Relaxed structures from a DFT study of Li on B's site in BP (F-43m)

They can include metastable forms and reference structures, such as a clean host or a free molecule. Learned potentials proposed many of the starting structures, and made any amorphous part.

A periodic cell (B63LiP64), relaxed in r2SCAN:
128
Lattice="-9.0723 0 9.0723 0 9.0723 9.0723 -9.0723 9.0723 0" pbc="T T T"
B -2.28 0.001 2.28
B -9.064 6.789 2.274
P -3.402 3.401 3.403
P -5.673 5.671 3.401
P -7.938 7.941 3.403
P -10.203 10.209 3.406
B -9.069 4.539 4.533
B -4.537 4.535 4.536
B -11.337 6.806 4.531
B -6.805 6.806 4.536
B -9.071 9.072 4.535
B -4.537 9.073 4.535
B -11.34 11.339 4.538
P -5.673 3.399 5.673
P -7.938 5.671 5.67
P -3.401 5.67 5.671
P -10.206 7.939 5.67
P -5.67 7.941 5.67
P -12.477 10.206 5.672
P -7.938 10.207 5.671
P -10.205 12.476 5.67
B -11.339 4.538 6.804
B -6.807 4.535 6.806
B -9.072 6.805 6.803
B -4.536 6.806 6.804
B -11.341 9.071 6.803
B -6.804 9.072 6.803
B -13.613 11.335 6.808
B -9.072 11.34 6.804
B -4.535 11.34 6.805
B -11.339 13.606 6.805
B -6.802 13.605 6.801
P -7.942 3.403 7.94
P -10.206 5.674 7.939
P -5.671 5.671 7.936
P -12.474 7.938 7.938
P -7.938 7.938 7.938
P -3.403 7.942 7.937
P -14.751 10.197 7.941
P -10.207 10.206 7.938
P -5.672 10.207 7.938
P -12.476 12.473 7.938
P -7.937 12.473 7.937
P -10.199 14.74 7.933
Li -9.021 0.036 9.024
B -6.791 2.284 9.072
B -9.074 4.537 9.072
B -4.534 4.539 9.068
B -11.341 6.805 9.072
B -6.803 6.804 9.072
B -2.273 6.791 9.063
B -13.61 9.069 9.072
B -9.072 9.071 9.071
B -4.535 9.073 9.07
B -11.341 11.339 9.072
B -6.805 11.339 9.072
B -9.07 13.605 9.07
P -10.209 3.408 10.208
P -12.477 5.672 10.206
P -7.94 5.673 10.205
P -14.749 7.936 10.2
P -10.207 7.938 10.207
P -5.671 7.94 10.204
P -12.475 10.204 10.204
P -7.939 10.206 10.206
P -3.405 10.21 10.203
P -14.732 12.488 10.207
P -10.204 12.473 10.204
P -5.67 12.474 10.204
P -12.481 14.734 10.204
P -7.933 14.74 10.2
P -16.914 10.334 10.341
P -10.304 16.915 10.305
B -11.341 4.539 11.34
B -6.804 4.538 11.338
B -13.611 6.807 11.338
B -9.072 6.804 11.341
B -4.532 6.806 11.335
B -11.341 9.072 11.34
B -6.804 9.072 11.34
B -13.607 11.339 11.336
B -9.072 11.339 11.34
B -4.537 11.34 11.339
B -11.337 13.608 11.335
B -6.805 13.606 11.338
B -9.067 2.304 11.372
B -15.859 9.073 11.357
P -10.208 5.671 12.476
P -12.476 7.94 12.474
P -7.939 7.939 12.473
P -14.731 10.209 12.486
P -10.204 10.204 12.473
P -5.672 10.207 12.475
P -17.015 12.497 12.494
P -12.474 12.475 12.473
P -7.939 12.473 12.475
P -14.742 14.746 12.473
P -10.207 14.733 12.481
P -12.484 17.015 12.484
B -9.069 4.536 13.606
B -11.339 6.807 13.61
B -6.803 6.802 13.605
B -9.073 9.07 13.61
B -4.532 9.07 13.603
B -15.877 11.341 13.607
B -11.337 11.338 13.605
B -6.809 11.336 13.611
B -13.606 13.608 13.605
P -10.2 7.936 14.748
P -12.487 10.209 14.729
P -7.941 10.199 14.75
P -14.743 12.475 14.743
P -10.209 12.49 14.729
P -17.015 14.723 14.725
P -12.474 14.745 14.742
P -14.731 17.013 14.73
B -18.126 15.837 15.842
B -11.356 9.074 15.858
B -9.075 11.357 15.859
B -13.606 15.874 15.874
B -15.855 18.127 15.853
P -10.339 10.334 16.912
P -16.922 16.888 16.919
P -12.495 12.497 17.015
P -14.726 14.724 17.014
B -11.371 11.375 18.138
B -13.608 13.608 18.141
B -15.844 15.838 18.126

A periodic cell (B63LiP64, charge -1, net moment 1 μB), relaxed in r2SCAN:
128
Lattice="-9.0723 0 9.0723 0 9.0723 9.0723 -9.0723 9.0723 0" pbc="T T T"
P -3.402 3.401 3.4
P -5.671 5.671 3.399
P -7.937 7.94 3.398
P -10.205 10.207 3.4
B -4.537 4.536 4.535
B -11.34 6.806 4.533
B -6.806 6.806 4.535
B -9.072 9.072 4.534
B -11.339 11.338 4.535
P -5.672 3.4 5.671
P -7.938 5.669 5.669
P -3.401 5.671 5.67
P -10.206 7.939 5.669
P -5.669 7.939 5.668
P -12.476 10.205 5.668
P -7.939 10.206 5.669
P -10.205 12.476 5.668
B -6.808 4.533 6.807
B -9.072 6.803 6.803
B -4.537 6.806 6.805
B -11.341 9.072 6.802
B -6.805 9.072 6.803
B -13.611 11.336 6.807
B -9.072 11.34 6.802
B -11.338 13.609 6.806
P -7.941 3.395 7.939
P -10.206 5.669 7.937
P -5.67 5.669 7.936
P -12.474 7.938 7.937
P -7.938 7.937 7.937
P -3.4 7.941 7.935
P -14.75 10.199 7.937
P -10.207 10.206 7.937
P -5.671 10.206 7.937
P -12.475 12.475 7.938
P -7.938 12.474 7.936
P -10.2 14.748 7.934
Li -9.051 0.013 9.048
B -9.073 4.534 9.071
B -4.536 4.537 9.073
B -11.34 6.803 9.071
B -6.804 6.803 9.071
B -2.282 6.79 9.073
B -13.61 9.071 9.071
B -9.072 9.072 9.071
B -4.535 9.072 9.07
B -11.34 11.34 9.071
B -6.805 11.34 9.07
B -15.859 11.355 9.079
B -9.071 13.61 9.07
P -10.206 3.398 10.204
P -12.476 5.668 10.203
P -7.939 5.669 10.204
P -14.749 7.937 10.2
P -10.207 7.937 10.205
P -5.67 7.939 10.204
P -12.475 10.205 10.204
P -7.938 10.206 10.205
P -3.402 10.208 10.203
P -14.732 12.484 10.201
P -10.205 12.475 10.204
P -5.67 12.476 10.203
P -12.483 14.734 10.201
P -7.935 14.748 10.198
P -16.918 10.307 10.319
P -10.309 16.923 10.307
B -11.338 4.535 11.335
B -6.805 4.535 11.338
B -13.609 6.807 11.335
B -9.072 6.803 11.339
B -4.535 6.806 11.337
B -11.34 9.072 11.339
B -6.804 9.072 11.339
B -13.607 11.339 11.338
B -9.072 11.341 11.339
B -4.537 11.339 11.337
B -11.339 13.609 11.337
B -6.807 13.61 11.336
B -15.852 9.08 11.362
B -18.133 11.368 11.367
B -9.075 15.862 11.352
B -11.364 18.139 11.362
P -10.206 5.669 12.474
P -12.476 7.939 12.474
P -7.939 7.938 12.473
P -14.73 10.201 12.485
P -10.205 10.205 12.473
P -5.67 10.206 12.474
P -17.019 12.489 12.489
P -12.474 12.474 12.472
P -7.939 12.475 12.474
P -14.743 14.743 12.471
P -10.203 14.734 12.481
P -12.488 17.018 12.486
B -11.338 6.807 13.607
B -6.803 6.803 13.604
B -13.609 9.077 13.607
B -9.073 9.071 13.608
B -15.876 11.34 13.606
B -11.34 11.339 13.605
B -6.808 11.337 13.609
B -18.138 13.608 13.606
B -13.607 13.608 13.605
B -9.075 13.61 13.606
B -13.608 18.14 13.605
P -10.202 7.937 14.747
P -12.488 10.201 14.727
P -7.939 10.2 14.748
P -14.743 12.473 14.741
P -10.203 12.484 14.729
P -17.016 14.728 14.726
P -12.473 14.743 14.742
P -14.729 17.015 14.727
B -11.364 9.081 15.85
B -18.123 15.847 15.844
B -15.849 18.124 15.847
B -13.608 11.34 15.874
B -9.081 11.356 15.857
B -15.875 13.606 15.872
B -11.34 13.607 15.875
B -13.606 15.875 15.873
P -10.322 10.307 16.915
P -16.921 16.914 16.919
P -12.491 12.49 17.016
P -14.729 14.729 17.014
B -11.37 11.368 18.13
B -13.609 13.609 18.135
B -15.846 15.847 18.121

A periodic cell (B63LiP64, charge +1, net moment 1 μB), relaxed in r2SCAN with forces of up to 0.12 eV/Å left:
128
Lattice="-9.0723 0 9.0723 0 9.0723 9.0723 -9.0723 9.0723 0" pbc="T T T"
B -4.537 4.538 0.001
B -0.017 2.251 2.249
B -6.827 9.052 2.243
B -2.293 0.004 2.298
B -4.538 2.269 2.269
B -6.803 4.535 2.269
B -9.065 6.784 2.292
P -3.403 3.405 3.401
P -5.668 5.671 3.402
P -7.938 7.932 3.411
P -10.214 10.207 3.41
B -4.534 0.001 4.533
B -6.803 2.268 4.534
B -2.271 2.271 4.538
B -9.068 4.54 4.532
B -4.537 4.534 4.537
B -0.005 4.524 4.523
B -11.34 6.806 4.539
B -6.801 6.801 4.538
B -2.268 6.803 4.535
B -9.074 9.071 4.533
B -4.547 9.063 4.524
B -6.813 11.332 4.527
P -5.672 3.402 5.672
P -7.938 5.672 5.671
P -3.401 5.672 5.669
P -10.204 7.94 5.674
P -5.672 7.938 5.671
P -12.475 10.206 5.67
P -7.941 10.203 5.671
P -10.207 12.473 5.67
B -6.771 0.003 6.775
B -9.062 2.298 6.779
B -4.534 2.27 6.803
B -11.34 4.537 6.804
B -6.801 4.542 6.802
B -2.27 4.538 6.801
B -13.606 6.804 6.803
B -9.072 6.803 6.804
B -4.535 6.802 6.801
B -11.342 9.072 6.803
B -6.803 9.072 6.804
B -9.072 11.34 6.803
B -4.538 11.342 6.803
B -6.802 13.602 6.801
P -7.937 3.414 7.932
P -10.207 5.673 7.939
P -5.671 5.672 7.939
P -12.473 7.939 7.939
P -7.94 7.941 7.937
P -3.423 7.944 7.946
P -14.737 10.205 7.931
P -10.206 10.206 7.936
P -5.672 10.208 7.937
P -12.472 12.473 7.938
P -7.936 12.471 7.938
P -10.197 14.722 7.945
Li -0.926 8.148 8.142
B -6.824 2.248 9.053
B -11.364 2.3 9.078
B -9.073 4.536 9.07
B -4.545 4.527 9.064
B -15.847 6.779 9.075
B -11.341 6.804 9.072
B -6.806 6.806 9.07
B -13.61 9.071 9.069
B -9.072 9.074 9.072
B -4.54 9.08 9.078
B -11.339 11.338 9.071
B -6.801 11.341 9.072
B -9.064 13.601 9.079
B -11.356 15.856 9.105
P -10.213 3.415 10.207
P -12.475 5.671 10.206
P -7.942 5.673 10.203
P -14.735 7.932 10.204
P -10.207 7.939 10.204
P -5.676 7.94 10.205
P -17.005 10.226 10.218
P -12.474 10.202 10.203
P -7.938 10.209 10.205
P -3.404 10.21 10.208
P -14.752 12.467 10.207
P -10.205 12.469 10.206
P -5.67 12.476 10.206
P -12.494 14.724 10.224
P -7.935 14.742 10.207
P -10.262 16.961 10.344
B -11.342 4.541 11.342
B -6.813 4.527 11.331
B -13.605 6.804 11.341
B -9.074 6.805 11.339
B -4.544 6.805 11.341
B -11.339 9.072 11.339
B -6.804 9.074 11.339
B -13.616 11.331 11.33
B -9.072 11.339 11.341
B -11.34 13.6 11.34
P -10.206 5.671 12.474
P -12.473 7.938 12.472
P -7.938 7.939 12.47
P -14.755 10.209 12.463
P -10.207 10.207 12.472
P -5.67 10.206 12.475
P -17.014 12.467 12.466
P -12.481 12.469 12.471
P -7.939 12.473 12.474
P -14.747 14.736 12.471
P -10.216 14.731 12.487
P -12.491 17.006 12.49
B -6.803 6.804 13.602
B -9.064 9.08 13.602
B -11.339 11.341 13.605
B -13.61 13.604 13.605
P -10.197 7.944 14.721
P -12.494 10.221 14.723
P -7.936 10.208 14.742
P -14.747 12.47 14.736
P -10.211 12.494 14.725
P -16.998 14.72 14.72
P -12.476 14.741 14.742
P -14.724 17.008 14.723
B -11.357 9.1 15.856
B -18.11 15.851 15.853
P -16.871 16.949 16.946
P -10.267 10.359 16.953
P -12.493 12.495 17.008
P -14.728 14.728 17.005

A periodic cell (B63LiP64), relaxed in r2SCAN:
128
Lattice="-9.0723 0 9.0723 0 9.0723 9.0723 -9.0723 9.0723 0" pbc="T T T"
B -2.245 0.029 2.248
B -4.534 2.268 2.269
B -6.801 4.529 2.272
B -9.057 6.805 2.267
B -4.537 6.806 2.268
P -3.402 3.404 3.403
P -5.669 5.671 3.404
P -7.931 7.946 3.407
P -10.197 10.218 3.405
B -4.529 0.012 4.53
B -2.269 2.267 4.537
B -9.072 4.548 4.526
B -4.537 4.535 4.541
B -11.329 6.813 4.53
B -6.804 6.806 4.537
B -9.069 9.076 4.537
B -9.07 13.606 4.54
P -5.676 3.4 5.676
P -7.94 5.675 5.671
P -3.402 5.672 5.672
P -10.202 7.945 5.671
P -5.668 7.94 5.672
P -12.474 10.207 5.675
P -7.936 10.209 5.672
P -10.209 12.473 5.673
B -6.807 0.008 6.806
B -11.342 4.546 6.802
B -6.811 4.537 6.809
B -13.603 6.804 6.807
B -9.073 6.807 6.806
B -4.535 6.806 6.809
B -11.34 9.072 6.807
B -6.801 9.075 6.805
B -13.617 11.335 6.81
B -9.07 11.34 6.805
B -11.345 13.602 6.807
P -7.947 3.401 7.945
P -10.207 5.674 7.939
P -5.674 5.673 7.94
P -12.474 7.941 7.941
P -7.937 7.943 7.936
P -3.401 7.95 7.931
P -10.205 10.207 7.937
P -5.667 10.209 7.937
P -12.479 12.469 7.941
P -7.935 12.471 7.938
P -10.203 14.729 7.931
P -14.755 10.205 7.956
Li -8.911 0.111 8.935
B -6.79 2.297 9.088
B -9.076 4.541 9.077
B -4.527 4.546 9.071
B -11.34 6.806 9.074
B -6.805 6.809 9.074
B -2.259 6.81 9.056
B -13.611 9.07 9.076
B -9.073 9.073 9.074
B -4.533 9.076 9.072
B -11.34 11.337 9.074
B -6.802 11.339 9.072
B -9.069 13.605 9.073
B -4.535 13.606 9.07
B -6.764 15.832 9.071
P -10.206 3.403 10.208
P -12.474 5.672 10.206
P -7.939 5.674 10.207
P -14.745 7.942 10.21
P -10.208 7.94 10.208
P -5.67 7.945 10.204
P -12.477 10.207 10.208
P -7.937 10.208 10.205
P -3.4 10.22 10.196
P -14.734 12.489 10.209
P -10.204 12.47 10.206
P -5.668 12.473 10.206
P -12.474 14.74 10.2
P -7.928 14.729 10.206
P -10.258 16.93 10.266
P -16.924 10.305 10.354
B -11.34 4.539 11.341
B -6.804 4.546 11.344
B -9.072 6.806 11.341
B -4.527 6.813 11.33
B -11.341 9.074 11.342
B -6.805 9.073 11.342
B -13.607 11.343 11.342
B -9.072 11.337 11.343
B -11.333 13.617 11.334
B -15.842 9.089 11.378
B -18.127 11.388 11.383
P -10.206 5.673 12.475
P -12.474 7.941 12.476
P -7.94 7.941 12.475
P -14.724 10.201 12.495
P -10.209 10.208 12.477
P -5.673 10.209 12.474
P -17.015 12.497 12.495
P -12.472 12.478 12.471
P -7.938 12.473 12.477
P -14.737 14.746 12.47
P -10.199 14.742 12.475
P -12.469 17.009 12.47
B -11.338 6.807 13.611
B -6.804 6.804 13.604
B -13.606 9.08 13.612
B -9.074 9.072 13.611
B -15.874 11.344 13.61
B -11.34 11.348 13.607
B -6.81 11.336 13.615
B -13.604 13.615 13.606
P -10.207 7.943 14.746
P -12.489 10.203 14.726
P -14.74 12.473 14.741
P -10.204 12.495 14.729
P -17.013 14.715 14.717
P -12.47 14.748 14.737
P -14.738 17.001 14.739
P -7.953 10.208 14.754
B -11.371 9.095 15.845
B -18.139 15.831 15.835
B -13.607 11.344 15.875
B -9.092 11.373 15.857
B -15.873 13.605 15.875
P -10.331 10.299 16.926
P -16.902 16.814 16.9
P -12.488 12.495 17.013
P -14.718 14.716 17.014
B -11.374 11.385 18.125

A periodic cell (B26LiP27), relaxed in r2SCAN with forces of up to 0.15 eV/Å left:
54
Lattice="-6.8043 0 6.8043 0 6.8043 6.8043 -6.8043 6.8043 0" pbc="T T T"
B -0.014 2.234 2.231
B -4.573 6.787 2.227
B -4.529 2.276 2.275
B -6.791 4.499 2.32
B -9.112 6.817 2.323
P -3.391 3.414 3.402
P -5.665 5.668 3.411
P -7.942 7.944 3.412
B -6.806 2.306 4.513
B -4.518 4.548 4.549
B -11.304 6.804 4.514
B -6.802 6.807 4.541
B -9.06 9.093 4.55
P -5.67 3.415 5.657
P -7.941 5.67 5.664
P -3.387 5.694 5.674
P -10.194 7.94 5.657
P -5.668 7.941 5.667
P -7.913 10.223 5.674
Li -0.435 6.382 6.463
B -4.58 2.226 6.766
B -9.096 2.3 6.797
B -11.313 4.515 6.797
B -6.804 4.541 6.805
B -9.069 6.806 6.806
B -4.531 6.814 6.813
B -6.795 9.078 6.812
B -9.066 11.346 6.809
P -7.945 3.407 7.928
P -10.203 5.663 7.928
P -5.671 5.675 7.932
P -12.515 7.901 7.901
P -7.935 7.938 7.933
P -3.395 7.945 7.937
P -10.225 10.189 7.944
P -5.664 10.213 7.936
P -8.055 12.359 8.181
B -9.06 4.549 9.077
B -4.547 4.533 9.07
B -6.795 6.814 9.076
B -9.075 9.063 9.069
P -7.924 5.682 10.207
P -10.231 7.928 10.179
P -5.664 7.945 10.211
P -12.489 10.179 10.177
P -7.939 10.194 10.217
P -10.224 12.474 10.218
B -9.079 6.831 11.319
B -11.345 9.069 11.328
B -13.574 11.335 11.32
B -9.077 11.338 11.345
P -8.016 8.103 12.387
P -12.322 12.403 12.393
P -10.212 10.206 12.477

A periodic cell (B26LiP27, charge +1, net moment 1 μB), relaxed in r2SCAN with forces of up to 0.10 eV/Å left:
54
Lattice="-6.8043 0 6.8043 0 6.8043 6.8043 -6.8043 6.8043 0" pbc="T T T"
B -2.244 0.069 2.249
B -4.533 2.313 2.283
B -6.783 4.603 2.251
P -3.396 3.45 3.408
P -5.659 5.725 3.411
P -7.926 7.989 3.411
B -4.51 0.049 4.521
B -6.811 2.34 4.517
B -2.26 2.315 4.542
B -9.062 4.593 4.536
B -4.533 4.583 4.543
B -6.794 6.856 4.541
P -5.677 3.457 5.671
P -7.928 5.724 5.672
P -3.403 5.726 5.668
P -10.194 7.979 5.673
P -5.66 7.989 5.674
P -7.924 10.247 5.669
Li -6.625 0.229 6.58
B -4.531 2.319 6.777
B -9.096 2.35 6.824
B -11.3 4.56 6.826
B -6.8 4.593 6.815
B -2.246 4.599 6.768
B -9.061 6.854 6.812
B -4.526 6.861 6.81
B -6.791 9.122 6.811
P -7.932 3.461 7.942
P -10.186 5.721 7.946
P -5.663 5.73 7.938
P -7.923 7.986 7.938
P -3.403 7.996 7.941
P -5.655 10.251 7.942
P -10.188 10.268 7.96
P -7.975 12.479 7.987
P -12.331 8.128 8.128
B -6.806 2.342 9.096
B -9.059 4.59 9.09
B -4.526 4.601 9.071
B -11.311 6.843 9.096
B -6.796 6.855 9.081
B -9.051 9.125 9.072
P -7.921 5.725 10.218
P -10.185 7.999 10.219
P -5.671 7.985 10.215
P -12.459 10.267 10.216
P -7.922 10.282 10.195
P -10.181 12.534 10.198
B -6.793 4.563 11.329
B -9.088 6.85 11.327
B -11.331 9.124 11.348
P -8.108 8.145 12.369
P -12.316 12.347 12.372
P -10.197 10.262 12.487

A periodic cell (B26LiP27, charge +1, net moment 1 μB), relaxed in r2SCAN with forces of up to 0.16 eV/Å left:
54
Lattice="-6.8043 0 6.8043 0 6.8043 6.8043 -6.8043 6.8043 0" pbc="T T T"
B -2.318 2.321 0.025
B -4.517 4.514 0.025
B -0.034 2.239 2.224
B -4.592 6.794 2.224
B -2.312 0.03 2.306
B -4.549 2.281 2.287
B -6.801 4.515 2.308
B -2.275 4.56 2.287
P -3.409 3.422 3.409
P -5.684 5.679 3.412
P -7.957 7.95 3.414
B -4.516 0.023 4.523
B -6.813 2.319 4.521
B -2.273 2.293 4.547
B -9.089 4.549 4.545
B -4.538 4.558 4.546
B -6.819 6.817 4.541
B -4.561 9.078 4.527
P -5.686 3.433 5.663
P -7.953 5.684 5.669
P -3.414 5.703 5.676
P -10.203 7.95 5.666
P -5.685 7.948 5.671
P -7.931 10.219 5.675
Li -0.504 6.349 6.323
B -4.584 2.249 6.761
B -2.28 4.548 6.796
B -6.822 4.553 6.809
B -9.083 6.812 6.81
B -4.551 6.823 6.816
B -6.811 9.083 6.815
P -7.96 3.428 7.939
P -10.212 5.674 7.938
P -5.689 5.686 7.936
P -12.522 7.919 7.894
P -7.949 7.945 7.935
P -3.423 7.955 7.944
P -5.681 10.208 7.944
P -10.241 10.195 7.951
P -8.082 12.353 8.171
B -4.562 4.543 9.067
B -6.812 6.823 9.08
B -9.09 9.072 9.068
P -7.937 5.697 10.213
P -10.255 7.947 10.177
P -5.687 7.949 10.217
P -12.499 10.181 10.172
P -7.965 10.208 10.216
P -10.237 12.474 10.218
B -9.1 6.842 11.325
B -13.592 11.336 11.322
P -8.087 8.166 12.377
P -12.29 12.35 12.377
P -10.229 10.216 12.473

A periodic cell (B26LiP27, charge +1, net moment 1 μB), relaxed in HSE06 with forces of up to 0.13 eV/Å left:
54
Lattice="-6.8043 0 6.8043 0 6.8043 6.8043 -6.8043 6.8043 0" pbc="T T T"
B -2.275 0.029 2.298
B -4.526 2.279 2.282
B -0.018 2.267 2.262
B -6.78 4.524 2.301
B -4.547 6.784 2.255
P -3.391 3.415 3.41
P -5.663 5.677 3.422
P -7.933 7.948 3.422
B -6.798 2.296 4.531
B -9.066 4.544 4.547
B -4.52 4.548 4.548
B -11.317 6.817 4.532
B -9.062 9.09 4.549
B -4.533 9.078 4.548
B -6.797 6.813 4.551
P -5.67 3.425 5.663
P -7.933 5.679 5.675
P -3.412 5.698 5.68
P -10.188 7.94 5.664
P -5.664 7.945 5.679
P -7.911 10.195 5.679
Li -0.933 5.873 5.868
B -9.08 2.298 6.81
B -4.557 2.251 6.762
B -11.313 4.527 6.81
B -6.796 4.551 6.814
B -9.061 6.814 6.814
B -4.53 6.822 6.825
B -6.787 9.077 6.826
B -9.078 11.334 6.816
P -7.938 3.423 7.935
P -10.19 5.671 7.935
P -5.667 5.685 7.941
P -7.926 7.941 7.941
P -3.392 7.955 7.942
P -5.655 10.216 7.942
P -12.432 7.993 8.004
P -10.214 10.2 7.977
P -7.992 12.415 8.114
B -9.064 4.547 9.086
B -4.538 4.551 9.078
B -6.787 6.822 9.084
B -9.058 9.072 9.078
P -7.921 5.686 10.193
P -10.211 7.964 10.202
P -5.66 7.952 10.217
P -12.454 10.201 10.2
P -7.935 10.211 10.221
P -10.205 12.477 10.221
B -9.081 6.846 11.325
B -13.561 11.331 11.326
P -7.961 8.063 12.461
P -10.198 10.216 12.483
P -12.358 12.439 12.455

A periodic cell (B26LiP27), relaxed in HSE06:
54
Lattice="-6.8043 0 6.8043 0 6.8043 6.8043 -6.8043 6.8043 0" pbc="T T T"
B -2.287 0.01 2.283
B -0.006 2.293 2.287
B -6.797 4.516 2.283
B -4.513 6.796 2.288
P -3.402 3.403 3.393
P -5.67 5.671 3.41
P -7.938 7.939 3.409
B -2.27 2.271 4.54
B -4.534 4.533 4.54
B -6.804 6.805 4.54
P -5.685 3.401 5.659
P -7.941 5.669 5.667
P -3.4 5.685 5.659
P -10.208 7.924 5.659
P -5.668 7.941 5.667
P -7.925 10.208 5.659
B -4.549 2.257 6.766
B -6.806 4.536 6.805
B -2.255 4.548 6.766
Li -13.592 6.821 6.821
B -9.073 6.803 6.805
B -4.535 6.807 6.805
B -6.802 9.073 6.804
P -7.943 3.399 7.924
P -10.21 5.665 7.924
P -5.674 5.675 7.93
P -7.935 7.935 7.93
P -3.398 7.945 7.923
P -5.665 10.21 7.923
P -10.207 10.206 7.968
P -12.347 8.067 8.112
P -8.058 12.354 8.098
B -9.07 4.539 9.067
B -4.546 4.547 9.074
B -6.804 6.805 9.071
B -9.061 9.064 9.074
B -4.539 9.07 9.066
P -7.936 5.672 10.203
P -10.194 7.933 10.22
P -5.673 7.938 10.203
P -12.482 10.217 10.219
P -7.929 10.2 10.218
P -10.216 12.482 10.218
B -9.081 6.818 11.318
B -4.529 6.793 11.317
B -11.337 9.077 11.341
B -6.821 9.081 11.318
B -13.592 11.333 11.318
B -9.075 11.338 11.34
P -8.001 8.003 12.408
P -12.414 12.408 12.407
P -10.206 10.207 12.49
B -9.082 9.084 13.579
B -11.33 11.33 13.579

A periodic cell (B26LiP27, charge -1, net moment 1 μB), relaxed in HSE06 with forces of up to 0.13 eV/Å left:
54
Lattice="-6.8043 0 6.8043 0 6.8043 6.8043 -6.8043 6.8043 0" pbc="T T T"
Li -6.795 6.796 0.025
B -9.087 6.799 2.288
P -3.397 3.401 3.389
P -5.665 5.67 3.393
P -7.933 7.936 3.393
B -9.07 4.532 4.537
B -4.532 4.535 4.537
B -6.799 6.803 4.536
B -9.066 9.071 4.536
P -5.671 3.393 5.658
P -7.935 5.668 5.663
P -3.39 5.675 5.658
P -10.208 7.933 5.658
P -5.664 7.939 5.663
P -7.928 10.213 5.659
B -4.526 2.274 6.795
B -6.799 4.532 6.803
B -2.269 4.529 6.795
B -9.071 6.803 6.803
B -4.528 6.803 6.803
B -6.8 9.074 6.803
P -7.933 3.39 7.923
P -10.211 5.667 7.925
P -5.666 5.67 7.93
P -7.933 7.937 7.93
P -3.387 7.938 7.924
P -10.202 10.205 7.935
P -5.665 10.216 7.924
P -12.372 8.034 8.051
P -8.033 12.376 8.053
B -9.064 4.537 9.061
B -4.536 4.538 9.075
B -11.316 6.807 9.091
B -6.799 6.803 9.072
B -13.599 9.089 9.089
B -9.064 9.068 9.075
B -4.534 9.069 9.061
B -6.805 11.321 9.09
P -7.934 5.668 10.201
P -10.193 7.925 10.211
P -5.665 7.939 10.202
P -12.485 10.211 10.209
P -7.92 10.198 10.21
P -10.21 12.486 10.211
B -9.076 6.82 11.322
B -11.333 9.074 11.34
B -6.818 9.079 11.324
B -13.586 11.33 11.322
B -11.326 13.592 11.321
P -7.991 7.995 12.402
P -12.407 12.41 12.396
P -10.201 10.204 12.486
B -9.073 9.078 13.578
B -11.328 11.331 13.58

A periodic cell (B26LiP27, charge -2), relaxed in HSE06:
54
Lattice="-6.8043 0 6.8043 0 6.8043 6.8043 -6.8043 6.8043 0" pbc="T T T"
Li -6.804 6.808 0.061
P -3.4 3.403 3.389
P -5.672 5.675 3.379
P -7.934 7.936 3.379
B -9.075 4.533 4.542
B -4.54 4.542 4.536
B -6.803 6.806 4.536
B -9.065 9.069 4.536
P -5.667 3.392 5.662
P -7.939 5.668 5.664
P -3.389 5.669 5.662
P -10.216 7.943 5.662
P -5.668 7.942 5.665
P -7.94 10.22 5.662
B -6.8 4.533 6.808
B -9.075 6.808 6.806
B -4.531 6.802 6.807
B -11.318 9.097 6.824
B -6.808 9.077 6.807
B -9.094 11.318 6.826
P -7.934 3.387 7.929
P -10.22 5.675 7.93
P -5.666 5.669 7.937
P -7.941 7.941 7.939
P -3.386 7.936 7.93
P -10.207 10.207 7.919
P -5.674 10.224 7.928
P -12.388 8.023 8.003
P -8.024 12.393 8.002
B -9.066 4.542 9.063
B -11.323 6.826 9.093
B -6.804 6.804 9.08
B -13.587 9.089 9.09
B -9.074 9.076 9.084
B -4.541 9.07 9.063
B -11.339 11.339 9.085
B -6.824 11.326 9.09
B -9.09 13.589 9.094
P -7.94 5.67 10.211
P -10.2 7.921 10.211
P -5.668 7.941 10.21
P -12.493 10.212 10.21
P -7.918 10.201 10.211
P -10.212 12.493 10.212
B -9.08 6.829 11.334
B -11.337 9.077 11.346
B -6.826 9.08 11.337
B -13.585 11.335 11.336
B -11.332 13.587 11.336
P -7.986 7.986 12.41
P -12.428 12.43 12.411
P -10.206 10.206 12.49
B -9.074 9.077 13.584
B -11.337 11.34 13.583

A periodic cell (B26LiP27, net moment 2 μB), relaxed in HSE06 with forces of up to 0.12 eV/Å left:
54
Lattice="-6.8043 0 6.8043 0 6.8043 6.8043 -6.8043 6.8043 0" pbc="T T T"
Li -6.797 6.812 0.099
B -2.288 0.01 2.283
B -0.007 2.291 2.284
B -6.797 4.516 2.283
B -4.514 6.796 2.285
P -3.402 3.403 3.39
P -5.672 5.674 3.394
P -7.936 7.937 3.394
B -2.267 2.268 4.533
B -9.074 4.535 4.539
B -4.537 4.538 4.533
B -6.804 6.805 4.534
P -5.673 3.404 5.66
P -7.938 5.671 5.663
P -3.402 5.674 5.66
P -10.206 7.936 5.66
P -5.67 7.939 5.663
P -7.934 10.206 5.66
B -4.516 2.291 6.789
B -6.803 4.538 6.803
B -2.286 4.517 6.789
B -9.072 6.805 6.803
B -4.536 6.805 6.803
B -6.804 9.073 6.803
P -7.939 3.401 7.924
P -10.209 5.669 7.924
P -5.672 5.674 7.93
P -7.936 7.936 7.929
P -3.399 7.941 7.924
P -10.205 10.209 7.942
P -5.669 10.209 7.924
P -12.329 8.086 8.081
P -8.077 12.335 8.073
B -9.07 4.538 9.065
B -4.542 4.542 9.074
B -6.804 6.805 9.072
B -9.066 9.069 9.074
B -4.538 9.072 9.065
P -7.938 5.67 10.198
P -10.194 7.935 10.215
P -5.67 7.94 10.198
P -12.481 10.217 10.214
P -7.931 10.198 10.213
P -10.217 12.479 10.214
B -6.8 4.534 11.33
B -9.073 6.805 11.331
B -4.535 6.805 11.331
B -11.338 9.075 11.344
B -6.808 9.076 11.33
P -8.01 8.014 12.391
P -12.402 12.399 12.39
P -10.206 10.207 12.486
B -9.078 9.08 13.593
B -11.334 11.334 13.593
